crystal & symmetry & case & expt. & functional & remark & result \\
\hline
hexagonal MnFeP & P$\bar{6}$2m & - & - & AM05 & doubtful: it includes the strain energy of another functional's geometry & formation enthalpy -0.61 eV per atom \\
ordered Al$_{0.5}$Ga$_{1.5}$O$_{3}$ & R3 & - & Al0.5Ga1.5O3 (alloy, monoclinic beta, C2/m): band gap = 5.15 eV (film, XPS energy loss onset) & HSE06@PBE & - & calculated direct gap E$_{g}$,dir 5.227 eV \\
La$_{2}$CoNi & R3m & - & - & DFT-PBE & - & calculated band-gap energy 0.00 eV \\
ordered Hf$_{0.75}$Zr$_{0.25}$O$_{2}$ & P$\bar{4}$m2 & - & - & DFT-PBEsol & - & atomic volume 10.9 A^3/atom \\
LiLa$_{2}$Ni$_{2}$ & P4/mbm & - & - & DFT-PBE & - & lattice parameter along the a axis 7.587 Å; unit-cell parameter c 3.861 Å \\
TaSnS4 & - & sheet, +1.2% biaxial strain in its plane & - & DFT-PBE & - & DOS within ~0.2 eV of E$_{F}$ 0.423 states/eV per atom; avg. in-plane σ$_{2D}$ (tension > 0) 0.841 N/m \\
molybdenum(VI) oxide & - & free-standing 2D crystal, under an in-plane biaxial strain of +2.4% & - & revTPSS & - & strain energy per atom 7.871 meV atom⁻¹; avg. in-plane σ$_{2D}$ (tension > 0) 2.992 N/m \\
Co$_{5}$Ni$_{2}$Cu & P3m1 & - & - & DFT (r2SCAN) & doubtful: it includes the strain energy of another functional's geometry & formation enthalpy 0.02 eV per atom \\